Simulation summary

r²SCAN run on O4SnZr (Pnc2) finished: magnetic moment per atom = 0.00 Bohr magnetons per atom
r2SCAN+rVV10 run on H4LaPd (P-6) finished: transport spin polarisation Pt (negative for minority spin) = 0.0 %, root mean square Fermi velocity = 8.61 10⁵ m/s, lowest intraband plasma frequency over all polarization directions = 0.32 eV, resistivity × mean free path (ρλ) = 38.0 10⁻¹⁶ Ω m², best-axis ρλ product = 12.8 10⁻¹⁶ Ω m², largest intraband plasma frequency = 5.75 eV
r²SCAN run on OsSSe (Pmn21) finished: ρ = 9.79 g/cm³, energy relative to competing phases = 39 meV/atom, atomisation energy per atom = 4.85 eV per atom
HSE06, on the structure from r2SCAN run on Na3AlF6 (P21/c) finished: HSE06 electronic dielectric constant = 1.81
HSE run on Cd2F2O (P-4m2) finished: computed direct gap Eg^dir = 1.98 eV
r2SCAN+rVV10 run on α-GeTe (R3m) finished: volume = 27.2 A^3/atom [experimental value: GeTe (Fm-3m): volume = 27.16 Å³/atom (diffraction)]
r2SCAN+rVV10 run on F3PbRb (R3c) finished: computed band gap = 4.45 eV
r2SCAN+rVV10 run on K2Hf3Se3S3 (Cm), wavelength: 633, thickness: 10 finished: CIELAB b* = -18, chroma C* = 19, flat-surface absorptance averaged over the solar spectrum = 66 %, luminous transmittance T_lum at a film thickness of 10 nm = 82 %, spectral bandwidth of optical hyperbolicity = 1.10 eV